{"compound": "triclinic Ca4GeTe3S2", "space_group": "P1, #1", "method": "hybrid DFT (HSE06)", "atomic volume [Å3/atom]": 28.5}
{"compound": "tetragonal Ni5Ga2Si", "space_group": "I4/mmm, #139", "method": "DFT (r2SCAN)", "atomic volume [Å3/atom]": 11.2}
{"compound": "HfTiPd2Ge4", "space_group": "P4mm", "method": "DFT-PBEsol", "atomic volume [Å3/atom]": 16.0}
{"compound": "hexagonal DyY3Ni2Ge6", "space_group": "P6/mmm, #191", "method": "DFT-PBEsol", "atomic volume [Å3/atom]": 19.1}
{"compound": "AlB2-type vanadium diboride", "space_group": "P6/mmm, #191", "experiment": "volume 7.93 Å³/atom (295 K, diffraction)", "method": "DFT-PBEsol", "atomic volume [Å3/atom]": 7.7}
{"compound": "orthorhombic ordered Hf0.5Ti0.5Ag", "space_group": "Cmm2, #35", "method": "PET-OMat-S (machine-learned potential)", "atomic volume [Å3/atom]": 18.4}
{"compound": "orthorhombic magnesium ditelluride (MgTe2)", "space_group": "Pnnm, #58", "experiment": "MgTe2 (Pa-3): volume 28.89 Å³/atom (diffraction)", "method": "hybrid DFT (HSE06)", "atomic volume [Å3/atom]": 30.3}
{"compound": "monoclinic ordered BaIrAl0.5In3.5", "space_group": "P2/m, #10", "method": "DFT-PBEsol", "atomic volume [Å3/atom]": 24.1}
{"compound": "orthorhombic NiPdAuZn", "space_group": "Pmmm, #47", "method": "DFT (r2SCAN)", "atomic volume [Å3/atom]": 14.0}
{"compound": "hexagonal Cd3Y3PtCu2", "space_group": "P-62m, #189", "method": "DFT-PBEsol", "atomic volume [Å3/atom]": 20.5}
{"compound": "orthorhombic SnGeO3", "space_group": "Cmcm, #63", "method": "r²SCAN+D3(BJ)", "atomic volume [Å3/atom]": 12.6}
{"compound": "triclinic ScAl5As5Se", "space_group": "P1, #1", "method": "MACE-MPA-0 (machine-learned potential)", "atomic volume [Å3/atom]": 19.0}
{"compound": "MoMnFeAl", "space_group": "F-43m", "method": "MACE-MPA-0 (machine-learned potential)", "atomic volume [Å3/atom]": 12.7}
{"compound": "orthorhombic YGe", "space_group": "Pnma, #62", "method": "DFT-PBEsol", "atomic volume [Å3/atom]": 22.0}
{"compound": "LaLu3W6O24", "space_group": "P1", "method": "DFT (r2SCAN)", "atomic volume [Å3/atom]": 13.6}
{"compound": "monoclinic Zr2N2O", "space_group": "C2/m, #12", "method": "MACE-MPA-0+D3(BJ) (machine-learned potential)", "atomic volume [Å3/atom]": 13.9}